Computed values

According to LDA, Te (#221) (-1% isotropic strain within the (001) plane) has a crystallographic density D_x of 6.943 g/cm^3, a mean NN distance of 3.108 angstrom, a shortest Te–X distance (X in the first shell) of 3.108 angstrom, a first-shell Te bond distance (max.) of 3.158 angstrom and a lattice strain Δd/d_0 of the (001) planes of 0.582 %. In experiments on unstrained Te (amorphous), the density is 6 g/cm³ (293 K). At the PBEsol level, NbW2 (#69) shows a crystallographic density D_x of 15.74 g/cm^3, a mean NN distance of 2.725 angstrom, an a of 3.183 angstrom, a b lattice parameter of 4.500 angstrom, a unit-cell parameter c of 13.57 angstrom and an avg. NN distance at the Nb site (8 neighbors) of 2.775 angstrom. At the PBE level, CaTiO3 (#99) shows a crystallographic density D_x of 3.544 g/cm^3, a mean NN distance of 1.963 angstrom, an a of 3.775 angstrom, a unit-cell parameter c of 4.470 angstrom and an avg. NN distance at the Ca site (12 neighbors) of 2.810 angstrom. When CaTiO3 (perovskite, orthorhombic, Pnma) is measured, the density is 4.01 g/cm³. At the PBE level, FeTe (#194) (remark: not the ground state; doubtful) shows a crystallographic density D_x of 7.731 g/cm^3, a mean NN distance of 2.714 angstrom, an a of 4.020 angstrom, a unit-cell parameter c of 5.630 angstrom and an avg. NN distance at the Fe site (8 neighbors) of 2.740 angstrom. Measurements on FeTe (P63/mmc) find a = 3.8, c = 5.65 Å (NiAs type). Measurements on FeTe (tetragonal, P4/nmm) find a density of 6.8 g/cm³ (298 K). At the PBE level, CoAl2B6 (#166) shows a crystallographic density D_x of 3.955 g/cm^3, a mean NN distance of 1.929 angstrom, an a of 5.178 angstrom, a unit-cell parameter c of 9.643 angstrom and an avg. NN distance at the Co site (12 neighbors) of 2.357 angstrom. According to PBEsol, ordered HgSe0.5Te0.5 (#115) has a crystallographic density D_x of 7.947 g/cm^3, a mean NN distance of 2.717 angstrom, an a of 4.486 angstrom, a unit-cell parameter c of 6.311 angstrom and an avg. NN distance at the Hg site (4 neighbors) of 2.743 angstrom. According to PBE, ordered Hf0.5Ti0.5O2 (#166) has a crystallographic density D_x of 7.853 g/cm^3, a mean NN distance of 2.112 angstrom, an a of 3.538 angstrom, a unit-cell parameter c of 16.99 angstrom and an avg. NN distance at the Ti site (8 neighbors) of 2.122 angstrom. As measured, Hf0.5Ti0.5O2 (Pbcn) has a density of 7.21 g/cm³. According to PBEsol, Cd2SiO4 (#55) has a crystallographic density D_x of 6.931 g/cm^3, a mean NN distance of 1.940 angstrom, an a of 5.421 angstrom, a b lattice parameter of 9.632 angstrom, a unit-cell parameter c of 2.908 angstrom and an avg. NN distance at the Cd site (5 neighbors) of 2.288 angstrom. According to PBEsol, Ni (Fm-3m) (remark: doubtful) has a crystallographic density D_x of 9.392 g/cm^3. As measured, it has a density of 8.85 g/cm³ (99.0% Ni, annealed). At the PBEsol level, SnSi2O6 (#5) shows a crystallographic density D_x of 3.531 g/cm^3, a mean NN distance of 1.662 angstrom, an a of 9.195 angstrom, a b lattice parameter of 4.871 angstrom, a unit-cell parameter c of 5.688 angstrom and a ∠(a, c) of the conventional cell of 90.71 deg. At the PBE level, CdCu3O4 (#156) shows a crystallographic density D_x of 5.915 g/cm^3, a mean NN distance of 1.989 angstrom, an a of 3.275 angstrom, a unit-cell parameter c of 11.09 angstrom and an avg. NN distance at the Cu site (4 neighbors) of 1.985 angstrom. At the PBEsol level, Sc5Y2N7 (#12) shows a crystallographic density D_x of 4.910 g/cm^3, a mean NN distance of 2.248 angstrom, an a of 14.17 angstrom, a b lattice parameter of 3.240 angstrom, a unit-cell parameter c of 7.962 angstrom and a ∠(a, c) of the conventional cell of 112.1 deg. According to PBEsol, Zn3NCl3 (Pm-3m) has a crystallographic density D_x of 4.791 g/cm^3, a mean NN distance of 2.393 angstrom, an a of 4.787 angstrom and an avg. NN distance at the Zn site (6 neighbors) of 2.393 angstrom. At the rev-vdW-DF2 level, PbNbCSn (#156) shows a crystallographic density D_x of 8.157 g/cm^3, a mean NN distance of 2.439 angstrom, an a of 3.433 angstrom, a unit-cell parameter c of 25.78 angstrom and a mean radius of the first coordination shell around the niobium site of 2.050 angstrom. According to LDA, ScBiAl2O6 (#121) has a crystallographic density D_x of 6.866 g/cm^3, a mean NN distance of 1.950 angstrom, an a of 5.141 angstrom, a unit-cell parameter c of 7.391 angstrom and an avg. NN distance at the Bi site (8 neighbors) of 2.489 angstrom. At the PBEsol level, Li2GeO3 (#36) shows a crystallographic density D_x of 3.506 g/cm^3, a mean NN distance of 1.809 angstrom, an a of 9.616 angstrom, a b lattice parameter of 5.464 angstrom, a unit-cell parameter c of 4.851 angstrom and an avg. NN distance at the Li site (5 neighbors) of 2.172 angstrom. Experiment gives Li2GeO3 (Cmc21) a density of 3.53 g/cm³ (orthorhombic) and a = 9.634, b = 5.481, c = 4.843 Å (diffraction, on the paper's own axes).